DFT results

Within WC, AuCaBaAs (space group F-43m) is found to have an incompressibility of 48 GPa. Within rVV10, AlTlZnSe$_3$Te (space group P1) (remark: doubtful: it includes the strain energy of another functional's geometry) is found to have a heat of formation of -0.5 eV atom⁻¹. BaZnInSn (space group R3m) was studied in AM05, where its heat of formation equals -0.3 eV atom⁻¹. LiRbSO$_4$ (space group F-43m) was studied in SevenNet-0 (machine-learned potential), where its Hill shear modulus equals 13.07 GPa, its E$_{VRH}$ equals 35.23 GPa, its elastic modulus C$_{11}$ equals 46.70 GPa, its elastic modulus C$_{12}$ equals 34.47 GPa, its elastic modulus C$_{44}$ equals 21.61 GPa and its ν$_{VRH}$ equals 0.348. CoLaH$_6$ (space group R-3m) was studied in LDA (remark: without LO-TO splitting), where its highest-frequency Γ mode without LO–TO splitting equals 1951 cm⁻¹. RuSc$_2$Mg$_3$ (space group P4/mmm) was studied in PBEsol, where its atomic volume equals 21 Å³ per atom. Zn$_3$Ni$_2$Rh (space group P4/mmm) was studied in PBEsol, where its density of states within about 0.2 eV of the Fermi energy equals 0.348 states/eV per atom, its Hill shear modulus equals 65.56 GPa, its E$_{VRH}$ equals 175.5 GPa, its elastic modulus C$_{11}$ equals 210.6 GPa, its elastic modulus C$_{12}$ equals 177.2 GPa and its elastic modulus C$_{13}$ equals 151.7 GPa. Within PBEsol, BaMg2O3 (space group P-3m1) is found to have a minimum optical phonon frequency ω$_{min}$ at the Γ point (imaginary modes negative) of 75.28 cm⁻¹, a relative permittivity ε$_r$ (electronic contribution, averaged over directions) of 4.231 and an orientationally averaged refractive index in the long-wavelength limit of 2.057. AgCu2 (space group P63/mmc) was studied in HSE06, where its heat of formation equals 0.1 eV atom⁻¹. Zn$_2$Mg$_2$SeTe$_3$ (space group Cm) was studied in r2SCAN (remark: without LO-TO splitting), where its highest-frequency Γ mode without LO–TO splitting equals 294 cm⁻¹. Within r2SCAN, YLu3Zr2P6 (space group Amm2) (+1.5% biaxial strain in the (010) plane) is found to have a density of states within about 0.4 eV of the Fermi energy of 0.261 states/eV per atom, a strain energy of 7.810 meV atom⁻¹ and an average in-plane normal stress (+ tensile, − compressive) of 3.945 GPa. Within SevenNet-0 (machine-learned potential), ordered Ba$_{0.75}$Ca$_{0.25}$ (space group P-6m2) (remark: without LO-TO splitting) is found to have a highest-frequency Γ mode without LO–TO splitting of 99 cm⁻¹. Within HSE12, Cu$_3$Ir$_4$ (space group R3) is found to have an atomic volume of 13 Å³ per atom. Pd$_2$YGe$_2$ (space group I4/mmm) was studied in HSE06, where its atomic volume equals 18 Å³ per atom. Within LDA, PtNbTa$_2$ (space group Fm-3m) is found to have an elastic modulus C$_{44}$ of 108.4 GPa, a ν$_{VRH}$ of 0.335, a polycrystalline P-wave velocity of 4.741 km s⁻¹, a polycrystalline transverse sound velocity of 2.361 km s⁻¹ and an elastic-constant Debye temperature T$_D$ of 309.7 K. marcasite-type RuN$_2$ (uniaxially strained by +1.5% along [001]) was studied in r2SCAN, where its unit-cell parameter a equals 4.045 angstrom, its unit-cell parameter b equals 4.885 angstrom, its lattice constant c equals 2.751 angstrom, its mass density equals 7.887 g/cm3, its mean distance to the closest neighbouring atom equals 1.573 angstrom and its shortest bond length from N to its first coordination sphere equals 1.330 angstrom. Experimentally, RuN2 (Pnnm) has a = 4.073, b = 4.888, c = 2.707 Å (on the paper's own axes). Within HSE06, ordered Cs$_{0.5}$Rb$_{1.5}$Se (space group P-4m2) is found to have a theoretical E$_{gap}$ of 2.5 eV. LiBeSb (space group F-43m) was studied in r2SCAN+D3(BJ), where its atomic volume equals 18 Å³ per atom. Experiment gives LiBeSb (P63mc) a volume of 16.78 Å³/atom (diffraction). Si$_2$CSn (space group Fmm2) (+3.6% isotropic strain within the (001) plane) was studied in HSE06, where its theoretical minimum direct band gap equals 0.184 eV. Within MACE-MPA-0 (machine-learned potential), FePdOTe (space group P4/nmm) (uniaxial strain ∥ [110]: -1.5%, transverse dimensions constant) (remark: doubtful: this method may have relaxed the cell to another structure than the given one; without LO-TO splitting) is found to have a highest-frequency Γ mode without LO–TO splitting of 496 cm⁻¹. AgAuSc (space group I4mm) (uniaxially strained by -1% along [110]) was studied in r2SCAN, where its strain averaged over the two transverse directions equals 0.213 %. Within HISS, AlSbO$_2$ (space group C2/m) is found to have a theoretical E$_{gap}$ of 0.0 eV. Sn$_2$CaTe$_3$ (space group Immm) was studied in PET-OMat-S (machine-learned potential) (remark: without LO-TO splitting), where its highest-frequency Γ mode without LO–TO splitting equals 155 cm⁻¹. AuCo$_2$MnN (space group P4/mmm) was studied in optPBE-vdW, where its heat of formation equals -0.1 eV atom⁻¹. Within r2SCAN, CuAuLu$_2$Ge$_2$ (space group P3m1) is found to have an atomic volume of 19 Å³ per atom. GaCuGe (space group F-43m) was studied in PET-OMAD-S (machine-learned potential), where its polycrystalline P-wave velocity equals 4.008 km s⁻¹, its polycrystalline transverse sound velocity equals 1.735 km s⁻¹ and its elastic-constant Debye temperature T$_D$ equals 230.7 K. Within AK13, CdCN$_2$ (space group R-3m) (+1.2% [11-20]/[1-100] shear strain) is found to have a relative permittivity ε$_r$ (electronic contribution, averaged over directions) of 3.887 and an orientationally averaged refractive index in the long-wavelength limit of 1.972. AlZnScO$_4$ (space group Imma) was studied in PBEsol (remark: doubtful), where its reciprocal of the direction-averaged inverse hole effective mass equals 1.195 m_0. Within optB86b-vdW, ordered Sc$_{0.5}$Ga$_{0.5}$N (space group R-3m) (uniaxially strained by +1.6% along [11-20]) is found to have an atomic volume of 11 Å³ per atom. SnRbAs (space group P3m1) was studied in HSE06, where its theoretical E$_{gap}$ equals 0.7 eV. SnMo$_4$PN$_2$ (space group P-6m2) was studied in MACE-MPA-0 (machine-learned potential) (remark: doubtful: it relaxed to a cell whose proportions differ from the given one's by over 8%), where its atomic volume equals 14 Å³ per atom. Within HSE06, AlSrB$_2$O$_6$ (space group R-3) is found to have a theoretical E$_{gap}$ of 0.0 eV.